DFT results

At the PET-OMat-S (machine-learned potential) level, B3Al2N3P2 (R3m) (remark: without LO-TO splitting) shows a highest optical phonon frequency at Γ of 945 cm^-1. At the AK13 level, AuCd2AlS4 (I-42m) shows an electron effective mass m* of 0.29 m0. According to r²SCAN, YSc5AlN7 (R3m) has an average volume per atom of 11.4 A^3/atom. At the GGA-PBEsol level, Nb2Ti2CN3 (Pm) shows a heat of formation of -1.15 eV atom⁻¹. According to GGA-PBEsol, Ag2CS3 (P21/m) has a Hill shear modulus of 11.05 GPa, a Young's modulus E in the Hill approximation of 29.58 GPa, a highest Gamma-point phonon wavenumber of the calculated cell of 913.7 cm^-1, a Poisson's ratio (Voigt–Reuss–Hill average) of 0.338, an aggregate compressional wave velocity VP of 3.179 km/s and a S-wave velocity of the polycrystalline material of 1.571 km/s. Measurements on unstrained MoTe2 (P63/mmc) find a volume of 24.96 Å³/atom (diffraction). According to r2SCAN+rVV10, 2H-MoTe2 (P6_3/mmc) (+1% uniaxial strain parallel to [11-20]) has an average volume per atom of 25.9 A^3/atom. At the r²SCAN level, In2Al2P3As (P3m1) (lattice fixed to that of Ga2Al2P3As) shows a nearest-neighbor distance averaged over all atoms of 2.351 Å and a ⟨d⟩ from the In site to its 4 NNs of 2.456 Å. At the r²SCAN level, SrCaRu2Ge2 (P4mm) shows a heat of formation of -0.56 eV atom⁻¹. According to r2SCAN+SOC, NbRh2Cu (P4/mmm) has an average volume per atom of 14.0 A^3/atom. According to r²SCAN, TiNbCu6 (P4/mmm) has a calculated band gap Eg of 0.00 eV. According to r²SCAN, AgIn3Sb2Te2 (P-4m2) (+3% biaxial (001) strain at constant perpendicular cell length) has a nearest-neighbor distance averaged over all atoms of 2.871 Å, a d_min(In–first shell) of 2.881 Å and a longest In bond length in the first coordination shell of 2.902 Å. At the r²SCAN level, WMoPt4 (P4/mmm) (+0.8% uniaxial strain along [001]) shows an electronic density of states near the Fermi level (within about 0.2 eV) of 0.649 states/eV per atom, a strain energy of 0.880 meV/atom and a uniaxial stress (+ tensile, − compressive) of 2.356 GPa. According to HSEsol, Sc4AuGa3 (P4/mmm) has an average volume per atom of 18.6 A^3/atom. At the PBEsol+SOC level, MnPt8 (I4/mmm) shows a magnetic moment of 0.50 Bohr magnetons per atom. Measurements on unstrained GeS2 (I-42d) find a volume of 22.88 Å³/atom (diffraction). According to r²SCAN, GeS2 (P3_121) (ε_biax = +0.75% in the (0001) plane) has an average volume per atom of 23.7 A^3/atom. In experiments on unstrained TaP (non-centrosymmetric body-centred tetragonal (NbAs type), I41md), the highest zone-centre phonon is 410.9 cm⁻¹ (single crystal, 300 K, polarized micro-Raman). According to r²SCAN, TaP (I4_1md) (+1.6% biaxial (001) strain at constant perpendicular cell length) (remark: without LO-TO splitting) has a highest optical phonon frequency at Γ of 398 cm^-1. At the rev-vdW-DF2 level, TaNbW2 (Imm2) shows an electronic density of states near the Fermi level (within about 0.2 eV) of 0.647 states/eV per atom and a mean carrier speed at the Fermi energy of 6.023 10⁵ m/s. At the rev-vdW-DF2 level, Cs2ZrBr5I (I4mm) (+1.6% biaxial strain in the (100) plane, other dimensions held) shows a strain energy of 1.818 meV/atom and a ⟨σ∥⟩ (tension positive) of 0.464 GPa. According to rVV10, ZrSn2S3Se3 (P3m1) has an average volume per atom of 25.1 A^3/atom. According to WC, Ca3Al (Pm-3m) has a mean carrier speed at the Fermi energy of 2.261 10⁵ m/s. At the GGA-PBEsol level, KSc2NbO6 (C2/m) (lattice fixed to that of KY2NbO6) shows a lowest zone-centre optic mode frequency (negative when imaginary) of -108.9 cm^-1, an ε∞ (isotropic average) of 4.478 and a long-wavelength index of refraction (isotropic average) of 2.116. According to MS-PBEl, Mg2RuGa3 (R-3m) (ε_biax = -1% in the (0001) plane) has an average volume per atom of 16.2 A^3/atom. According to HSE, SnSiP2 (I-42d) has a calculated band gap Eg of 0.00 eV. At the DFT-LDA level, CdI2-type VI2 (P-3m1) (-1.5% uniaxial strain parallel to [1-100]) shows an average volume per atom of 29.7 A^3/atom. According to r²SCAN, Mg2STe (R3m) has an average volume per atom of 27.9 A^3/atom. At the GGA-PBEsol level, MgY4Zn2Al (R-3m) (remark: without LO-TO splitting) shows a highest optical phonon frequency at Γ of 251 cm^-1. At the r²SCAN level, Pt6CdAg3 (Pm) (remark: without LO-TO splitting) shows a highest optical phonon frequency at Γ of 207 cm^-1. According to HISS, NaCaLaH6 (P3) (remark: without LO-TO splitting) has a highest optical phonon frequency at Γ of 1174 cm^-1. At the MACE-MPA-0 (machine-learned potential) level, Co7Ag (Fm-3m) shows a K0 of 181 GPa. At the GGA-PBEsol level, MgCd5Te6 (C222) shows a lowest zone-centre optic mode frequency (negative when imaginary) of 33.77 cm^-1. According to PET-OMAD-S (machine-learned potential), InF3 (R-3c) has a Hill shear modulus of 20.23 GPa, a Young's modulus E in the Hill approximation of 44.31 GPa, a single-crystal elastic constant C11 of 40.16 GPa, a single-crystal elastic constant C12 of -9.75 GPa, a single-crystal elastic constant C13 of 18.83 GPa and a single-crystal elastic constant C33 of 58.67 GPa. At the BLYP level, Ba2CdC3N6 (C2/m) shows a heat of formation of -0.71 eV atom⁻¹.